spinel cadmium selenochromite (space group Fd-3m, #227) by r2SCAN0 => elastic stiffness c33 104 GPa, elastic stiffness c44 41.7 GPa, elastic stiffness c66 41.7 GPa
zinc blende aluminum monophosphide by HSE06 => elastic stiffness c33 137 GPa, elastic stiffness c44 65.8 GPa, elastic stiffness c66 65.8 GPa
YAG (yttrium aluminium garnet) (space group Ia-3d, #230) by BLYP => elastic stiffness c33 290 GPa, elastic stiffness c44 105 GPa, elastic stiffness c66 105 GPa; vs lab value: C44 113.7 GPa (cubic, single crystal, 298 K)
tetragonal EuIrGe<sub>3</sub> (space group I4mm, #107) by r2SCANh => elastic stiffness c33 182 GPa, elastic stiffness c44 46.8 GPa, elastic stiffness c66 48.7 GPa
cubic elemental potassium (space group Im-3m, #229) by vdW-DF3-opt2 => elastic stiffness c33 4.4 GPa, elastic stiffness c44 2.9 GPa, elastic stiffness c66 2.9 GPa; vs lab value: C44 1.88 GPa (cubic, single crystal, 295 K)
strontianite (strontium carbonate) (space group Pnma, #62) by vdW-DF3-opt2 => elastic stiffness c33 107 GPa, elastic stiffness c44 38.1 GPa, elastic stiffness c66 27.4 GPa
orthorhombic barium manganese tetrafluoride (space group Cmc2<sub>1</sub>, #36) by PBE+D3 => elastic stiffness c33 66.4 GPa, elastic stiffness c44 16.9 GPa, elastic stiffness c66 20.8 GPa
chalcopyrite ZnSnP2 (space group I-42d) by revPBE+D3 => elastic stiffness c33 110 GPa, elastic stiffness c44 53.6 GPa, elastic stiffness c66 53.5 GPa
skutterudite cobalt triarsenide by rVV10 => elastic stiffness c33 222 GPa, elastic stiffness c44 70.9 GPa, elastic stiffness c66 70.9 GPa
gamma′-trinickel aluminide by r2SCAN0 => elastic stiffness c33 215 GPa, elastic stiffness c44 148 GPa, elastic stiffness c66 148 GPa; vs lab value: C44 125 GPa (L1_2, single crystal, 298 K)
cubic strontium dichloride by HSE06 => elastic stiffness c33 70.6 GPa, elastic stiffness c44 9.3 GPa, elastic stiffness c66 9.3 GPa; vs lab value: C44 9.72 GPa (195 K, ultrasonic pulse echo)
cubic neodymium hexaboride (space group Pm-3m, #221) by r2SCAN => elastic stiffness c33 486 GPa, elastic stiffness c44 72.7 GPa, elastic stiffness c66 72.7 GPa; vs lab value: C44 59 GPa (single crystal, 200 K, ultrasonic)
rock salt palladium monohydride by HSE06 => elastic stiffness c33 217 GPa, elastic stiffness c44 70.1 GPa, elastic stiffness c66 70.1 GPa
orthorhombic Fe<sub>7</sub>C<sub>3</sub> (space group Pnma, #62) by RPBE => elastic stiffness c33 385 GPa, elastic stiffness c44 101 GPa, elastic stiffness c66 48.6 GPa
CaGeO3 perovskite (space group Pnma) by optB86b-vdW => elastic stiffness c33 306 GPa, elastic stiffness c44 117 GPa, elastic stiffness c66 135 GPa
gamma-trigermanium tetranitride (space group Fd-3m, #227) by RPBE => elastic stiffness c33 328 GPa, elastic stiffness c44 205 GPa, elastic stiffness c66 205 GPa
LiAlSi2O6 (space group C2/c) by revPBE => elastic stiffness c33 246 GPa, elastic stiffness c44 90.9 GPa, elastic stiffness c66 58.7 GPa
LiGdF4 (space group I41/a) by BEEF-vdW => elastic stiffness c33 135 GPa, elastic stiffness c44 35.5 GPa, elastic stiffness c66 28.5 GPa
paraelectric antimony sulphoiodide by r2SCAN+D3 => elastic stiffness c33 31.9 GPa, elastic stiffness c44 20.8 GPa, elastic stiffness c66 8.1 GPa
beta-K2SO4-type thallous selenate by r2SCAN+rVV10 => elastic stiffness c33 39.3 GPa, elastic stiffness c44 7.4 GPa, elastic stiffness c66 12.2 GPa
NaCaB5O6(OH)6·5H2O (space group P-1) by PBE+D3 => elastic stiffness c33 68.7 GPa, elastic stiffness c44 19.7 GPa, elastic stiffness c66 14.7 GPa
C15 CaAl<sub>2</sub> by r2SCAN+D4 => elastic stiffness c33 126 GPa, elastic stiffness c44 45.9 GPa, elastic stiffness c66 45.9 GPa
orthorhombic indium orthovanadate (space group Cmcm, #63) by HSE06+D3 => elastic stiffness c33 160 GPa, elastic stiffness c44 51.7 GPa, elastic stiffness c66 37.9 GPa
Bi2Ge3O9 (space group P63/m) by HSEsol => elastic stiffness c33 75.4 GPa, elastic stiffness c44 30.2 GPa, elastic stiffness c66 48.1 GPa
tetragonal BaFeSi<sub>4</sub>O<sub>10</sub> (space group P4/ncc, #130) by AM05 => elastic stiffness c33 92.7 GPa, elastic stiffness c44 16.9 GPa, elastic stiffness c66 41.7 GPa
B32 LiIn by r2SCAN0 => elastic stiffness c33 65.3 GPa, elastic stiffness c44 54.7 GPa, elastic stiffness c66 54.7 GPa; vs lab value: C44 26.66 GPa (single crystal, 293 K, ultrasonic)
monoclinic calcium gadolinium oxoborate (space group Cm, #8) by B3LYP => elastic stiffness c33 163 GPa, elastic stiffness c44 33.4 GPa, elastic stiffness c66 53.2 GPa
sillenite Bi<sub>12</sub>TiO<sub>20</sub> by r2SCAN+D4 => elastic stiffness c33 134 GPa, elastic stiffness c44 25.7 GPa, elastic stiffness c66 25.7 GPa; vs lab value: C44 25 GPa (295 K, piezoelectric resonance)
C (space group Fd-3m) by OFR2 => elastic stiffness c33 1046 GPa, elastic stiffness c44 556 GPa, elastic stiffness c66 556 GPa; vs lab value: C44 576 GPa (cubic, single crystal)
chalcopyrite copper gallium ditelluride by AM05 => elastic stiffness c33 76.6 GPa, elastic stiffness c44 35.7 GPa, elastic stiffness c66 35.9 GPa
LiI (space group Fm-3m) by vdW-DF2 => elastic stiffness c33 28.0 GPa, elastic stiffness c44 14.3 GPa, elastic stiffness c66 14.3 GPa; vs lab value: C44 13.5 GPa (rock salt, single crystal)
gamma-copper monoiodide by LAK => elastic stiffness c33 51.0 GPa, elastic stiffness c44 18.4 GPa, elastic stiffness c66 18.4 GPa; vs lab value: C44 18.2 GPa (sphalerite)